With SevenNet-l3i5 (machine-learned potential), we obtain for NiRuGe2 (P4/mmm) (remark: without LO-TO splitting) a maximum zone-center phonon frequency (no LO-TO splitting) of 198 cm-1.
With PBEsol, we obtain for Al4P2AsSb (R3m) a ΔE_f of -0.37 eV per atom.
Calculations on cadmium gallate (Fd-3m) (on the lattice of CdIn2O4) with LDA (remark: doubtful) yield a hole effective mass (harmonic mean over directions) of 1.753 m_e.
With LAK, we obtain for PbGe3 (P-4m2) a V/N of 29.2 Å^3/atom.
Calculations on an isolated sheet of MgGeBr6 with r²SCAN yield an E_vac − E_VBM of 7.48 eV.
Calculations on SnTiBa2O6 (P4/mmm) (+2.4% uniaxial strain along [001]) with PBE (remark: doubtful) yield a hole effective mass (harmonic mean over directions) of 1.371 m_e.
With PBEsol, we obtain for Sn2ZrHfPb4O12 (Amm2) (+0.5% biaxial strain in the (100) plane) a lattice parameter along the a axis of 8.137 Å, a b of 8.245 Å, a c-axis length of 8.398 Å, a mass per unit volume of 9.005 g/cc, an average nearest-neighbour interatomic distance of 2.128 Å and a min. O–1NN distance of 1.980 Å.
Calculations on NaLiC2 (C2/c) with PBE0@PBE yield a computed bandgap of 5.47 eV.
With SevenNet-0 (machine-learned potential), we obtain for GaIn2AlO6 (R3) a V/N of 11.3 Å^3/atom.
With PBEsol+D3(BJ), we obtain for Cd3SeTe2 (P3m1) (at 1.5 GPa) a V/N of 29.9 Å^3/atom.
Calculations on Ru2CaSrO6 (I-42m) with PBE yield a lattice parameter along the a axis of 5.489 Å, a c-axis length of 7.995 Å, a mass per unit volume of 5.871 g/cc, an average nearest-neighbour interatomic distance of 2.095 Å, a min. Sr–1NN distance of 2.560 Å and a longest Sr bond length in the first coordination shell of 2.745 Å.
With PBEsol, we obtain for CuCaOS (Pmmm) (at 15 GPa) a Fermi velocity averaged over the Fermi surface of 6.307 10⁵ m/s.
With PBEsol, we obtain for cesium tellurium chloride (Fm-3m) (at 1 GPa) a computed bandgap of 2.42 eV. In the lab, Cs2TeCl6 (Fm-3m) at ambient pressure shows an optical gap of 2.51 eV (powder, optical absorption edge).
With PET-OMAD-S (machine-learned potential), we obtain for rock salt cadmium sulfide (Fm-3m) (remark: without LO-TO splitting) a maximum zone-center phonon frequency (no LO-TO splitting) of 146 cm-1. In experiments on CdS (F-43m), the highest zone-centre phonon is 246 cm⁻¹ (film, 4.1 nm, 100 K, in situ resonant Raman).
With r²SCAN, we obtain for wurtzite magnesium oxide (remark: doubtful: it includes the strain energy of another functional's geometry) a ΔE (vs. R-3m phase) of 49.67 meV/atom.
Calculations on Fe3N4 (Fd-3m) (on the lattice of Fe3O4) with PBEsol yield an average nearest-neighbour interatomic distance of 1.943 Å and an average distance from the N site to its 4 nearest neighbors of 1.978 Å.